DFT results

RuCo3GeSi3 (R3), +1.5% biaxial strain in the (0001) plane / PBEsol / volume: 12 Å³/atom
C1 Nb1 (P6_3/mmc) / r2SCAN / volume: 11 Å³/atom; vs lab value: C1 Nb1 (Fm-3m): volume 11.16 Å³/atom (diffraction)
A-type Y2O3 (P-3m1), -2% biaxial strain in the (10-10) plane / CHGNet 0.3.0 (machine-learned potential) / volume: 14 Å³/atom; vs lab value: unstrained Y2O3 (Ia-3): volume 14.87 Å³/atom (diffraction)
Ga1 Sb2 Sc1 (P3m1) / optB88-vdW / volume: 33 Å³/atom